Computed values

* triclinic HfZr<sub>17</sub>Zn<sub>3</sub>N<sub>3</sub> in P1: HSE06 hybrid DFT electronic DOS in a window of about ±0.4 eV centered on the Fermi energy 0.602 states/eV per atom
* monoclinic Hf<sub>2</sub>Ta<sub>2</sub>S<sub>3</sub>Se<sub>5</sub> in Pm, freestanding sheet, 1 layer: r2SCAN+D3(BJ) cleavage energy 0.4 J m⁻²
* SrZrPt2 in P4/mmm, (110) surface, 4.8 Å film: DFT (PBEsol) theoretical band gap 0.0 eV
* La2AsSe in Pmmn, neutral Se vacancy, 32-atom cell: DFT (PBEsol) electronic DOS in a window of about ±0.4 eV centered on the Fermi energy 0.486 states/eV per atom
* orthorhombic Ca<sub>3</sub>Cd<sub>4</sub> in Immm: r2SCAN+D4 theoretical band gap 0.0 eV
* Ba2CdSe3 in Pnma, Bi substituting for Cd, 1 in 8: r2SCAN+rVV10 (remark: doubtful) ΔE<sub>sub</sub> 2.5 eV
* monoclinic Au<sub>5</sub>Cu<sub>7</sub> in C2/m, neutral V<sub>Cu</sub> (site 1 of 4), 36-atom cell: DFT (PBEsol) electronic DOS in a window of about ±0.4 eV centered on the Fermi energy 0.307 states/eV per atom
* 3R-GaSe, Re<sub>Ga</sub> (site 2 of 2), 7.14% Re: DD-RSH-CAM theoretical width of the largest electronic gap close to E<sub>F</sub> 1.710 eV, theoretical highest occupied to lowest unoccupied eigenvalue gap 1.710 eV; vs experiment: undoped GaSe (R3m): band gap 2.0 eV